Computed values

## delafossite CuAlO2 [R-3m, No. 166], (10-10) in-plane biaxial strain of +3%
DFT (r2SCAN) results
remark: without LO-TO splitting
top zone-centre optical mode: 711 1/cm
observed: unstrained CuAlO2 (delafossite 3R, R-3m): highest zone-centre phonon 773 cm⁻¹ (powder, 300 K, Raman spectroscopy)

## BaAg5 [F-43m]
hybrid DFT (HSE06) results
remark: without LO-TO splitting
top zone-centre optical mode: 179 1/cm

## Hf2GaGe3 [R-3m, No. 166]
PET-OMAD-S (machine-learned potential) results
remark: without LO-TO splitting
top zone-centre optical mode: 282 1/cm

## KAg2VO4 [I-42m, No. 121]
SevenNet-l3i5 (machine-learned potential) results
remark: without LO-TO splitting
top zone-centre optical mode: 733 1/cm

## HfTi2Au2NiAl3 [Amm2, No. 38]
MACE-MPA-0 (machine-learned potential) results
remark: without LO-TO splitting
top zone-centre optical mode: 329 1/cm

## LaPtGe2Al [I4mm, No. 107], constrained to the LaPtGe2Si lattice
DFT (r2SCAN) results
remark: without LO-TO splitting
top zone-centre optical mode: 364 1/cm

## YCu2GeSi [I4mm, No. 107]
DFT (r2SCAN) results
remark: without LO-TO splitting
top zone-centre optical mode: 378 1/cm

## ZrTi2CuCd2 [I4/mmm], on the lattice of ZrTi2CuIn2
DFT (r2SCAN) results
remark: without LO-TO splitting
top zone-centre optical mode: 212 1/cm

## epsilon-FeSi [P213], +2% biaxial strain in the (001) plane
DFT (PBEsol) results
remark: without LO-TO splitting
top zone-centre optical mode: 467 1/cm
observed: unstrained FeSi (cubic B20, P213): highest zone-centre phonon 436 cm⁻¹ (Raman scattering)

## 1T-HfTe2 [P-3m1, No. 164], P = 0.5 GPa
DFT (LDA) results
remark: without LO-TO splitting
top zone-centre optical mode: 188 1/cm

## Cu8Ga [I4/mmm, No. 139]
SevenNet-l3i5 (machine-learned potential) results
remark: without LO-TO splitting
top zone-centre optical mode: 224 1/cm

## Mg2Cd2Hg2TeS5 [C2, No. 5]
DFT (r2SCAN) results
remark: without LO-TO splitting
top zone-centre optical mode: 338 1/cm

## CrB4 [Immm, No. 71]
hybrid DFT (HSE06) results
remark: without LO-TO splitting
top zone-centre optical mode: 1001 1/cm

## Ti3SeS5 [R3, No. 146], constrained to the Zr3SeS5 lattice
rVV10 results
remark: without LO-TO splitting
top zone-centre optical mode: 276 1/cm

## VMoF6 [R-3, No. 148], +2.25% [11-20] uniaxial strain, lateral dimensions fixed
DFT (r2SCAN) results
remark: without LO-TO splitting
top zone-centre optical mode: 527 1/cm

## Mg4SSeTe2 [Cm, No. 8]
hybrid DFT (HSE06) results
remark: without LO-TO splitting
top zone-centre optical mode: 336 1/cm

## Ga3AlSb4 [Amm2]
DFT (r2SCAN) results
remark: without LO-TO splitting
top zone-centre optical mode: 324 1/cm

## ZrAlSe [P4/nmm, No. 129]
DFT (PBEsol) results
remark: without LO-TO splitting
top zone-centre optical mode: 386 1/cm

## BaMgAlSn2 [I-4m2, No. 119]
DFT (LDA) results
remark: without LO-TO splitting
top zone-centre optical mode: 248 1/cm

## Co2AlSi2 [P-3m1], +1.5% biaxial strain in the (10-10) plane, other dimensions held
DFT (r2SCAN) results
remark: without LO-TO splitting
top zone-centre optical mode: 408 1/cm

## Ba2SF2 [P-3m1]
DFT (r2SCAN) results
remark: without LO-TO splitting
top zone-centre optical mode: 265 1/cm

## RuSn2 [I4/mcm], -0.8% biaxial strain in the (100) plane
DFT (PBEsol) results
remark: without LO-TO splitting
top zone-centre optical mode: 242 1/cm

## PbNb2O6 [C2/m, No. 12], under biaxial strain of +3% in the (001) plane, other dimensions fixed
DFT (r2SCAN) results
remark: without LO-TO splitting
top zone-centre optical mode: 824 1/cm

## Ga2AlAsBi2 [P3m1, No. 156]
DFT (r2SCAN) results
remark: without LO-TO splitting
top zone-centre optical mode: 343 1/cm

## WTi3SSe7 [P3m1], on the lattice of WMo3SSe7
rVV10 results
remark: without LO-TO splitting
top zone-centre optical mode: 376 1/cm

## ZrInSn [Cmcm, No. 63]
DFT (PBEsol) results
remark: without LO-TO splitting
top zone-centre optical mode: 212 1/cm

## Hg4SSe2Te [R3m, No. 160]
PET-OMat-S (machine-learned potential) results
remark: without LO-TO splitting
top zone-centre optical mode: 232 1/cm

## Cs2SeF2Cl4 [I4/mmm]
DFT (r2SCAN) results
remark: without LO-TO splitting
top zone-centre optical mode: 450 1/cm

## Li2ZnSi [F-43m, No. 216]
PET-OMAD-S (machine-learned potential) results
remark: without LO-TO splitting
top zone-centre optical mode: 400 1/cm

## RuCuGaAl [F-43m, No. 216]
MACE-MPA-0 (machine-learned potential) results
remark: without LO-TO splitting
top zone-centre optical mode: 276 1/cm

## NaTlBa2Br6 [R3, No. 146]
DFT (PBEsol) results
remark: without LO-TO splitting
top zone-centre optical mode: 133 1/cm

## Al2NP [P-4m2, No. 115]
vdW-DF3-opt2 results
remark: without LO-TO splitting
top zone-centre optical mode: 601 1/cm